DFT results

A free-standing 2D crystal of bismuth selenobromide (P6_3mc) (2L) was studied in HSE12 (remark: doubtful), where its ionization potential equals 7.19 eV.
Neutral antisite Br on the N sublattice (Br(N)) in Li5NBr2 (Immm) (40-atom cell, μi = μi(pure element)) was studied in hybrid DFT (HSE06) (remark: doubtful: it includes the strain energy of another functional's geometry), where its formation energy equals 2.21 eV.
K2Cu2Si3C (I4mm) was studied in PET-OMAD-S (machine-learned potential), where its formation energy equals 0.72 eV per atom.
Within r2SCAN+D3(BJ), TaIrGe (F-43m) is found to have a computed band gap of 1.17 eV. As measured, it has a band gap of 1.64 eV (cubic half-Heusler (LiAlSi-type), ceramic, 300 K, UV-vis diffuse reflectance).
A neutral S vacancy (site 2 of 4) in MgPb6S7 (P-1) (28-atom cell, from the pure elements) was studied in DFT-PBEsol, where its formation energy equals 2.25 eV.
In2Ga3AsSb4 (Imm2) was studied in PET-OMAD-S (machine-learned potential), where its bulk modulus equals 47 GPa.
Within DFT (LDA), SnSiGe2Se8 (C2) is found to have a mean electron effective mass of 0.30 electron masses.
A free-standing 2D crystal of Nb2WMo2S10 (Cm) (1 layer thick) was studied in HSEsol, where its computed band gap equals 0.00 eV.
Within DFT (r2SCAN), a substitutional Cu impurity at the Pd site (Cu(Pd)) in Mg2YPd (Cmcm) (on 1 of 6 sublattice sites) is found to have a lattice constant a of 4.198 Å, a lattice constant b of 10.15 Å, a lattice constant c of 8.228 Å, a mean distance from the doped site to its 9 nearest neighbours of 2.838 Å and a change in volume per atom of -0.278 %.
Within hybrid DFT (HSE06), KTiPSe5 (P-1) is found to have a computed widest gap near the Fermi level of 1.786 eV and a computed gap between filled and empty levels of 1.786 eV.
Within DFT (r2SCAN), the (100) surface plane of Zr2Zn3 (P4/mbm) (slab thickness = 12.9 Å) is found to have a density of states within about 0.2 eV of the Fermi level of 0.515 states/eV per atom.
A substitutional Mn impurity at the Fe site (Mn(Fe)) (site 2 of 2) in Fe3Pt4Cu (P4/mmm) (16.7% Mn doping) was studied in DFT-PBEsol, where its lattice constant a equals 2.705 Å, its lattice constant c equals 14.67 Å, its mean distance from the doped site to its 12 nearest neighbours equals 2.669 Å and its change in volume per atom equals 0.357 %.